Crystal & Space group & System & lab value & Theory & Remark & Computed band gap [eV] \\
\hline
SnTe & Pnma & (100) in-plane biaxial strain of -1% & unstrained SnTe (Fm-3m): band gap = 0.2 eV & HSE06 & - & 0.29 \\
Co2Pd3Pt3 & Fmmm & - & - & PBEsol & - & 0.00 \\
B19 AuTi & - & (001) in-plane biaxial strain of +1.5%, no out-of-plane cell relaxation & - & HSE06 & - & 0.00 \\
BaIrSiO6 & P312 & - & - & HSE06 & doubtful & 0.96 \\
AlGePt2Sr & I-4m2 & - & - & HSE03 & - & 0.00 \\
HfO4Zn2 & C2/m & (010) in-plane biaxial strain of +1% & - & LDA & - & 2.69 \\
RhTiZn & P-3m1 & - & - & HSE06 & - & 0.00 \\
ordered Ca2SnSe2.5S0.5 & C2 & - & - & HSE06 & - & 1.74 \\
GeN2OSi & Cm & - & - & r2SCAN & - & 4.34 \\
AlB2N3 & Cm & - & - & HSE06 & - & 4.02 \\
BeMg3SeTeS2 & Cm & +0.8% uniaxial strain along [010] & - & PBEsol & - & 2.51 \\
Mg5O6Zn & P-4m2 & at a pressure of 1.5 GPa & - & AM05 & - & 2.55 \\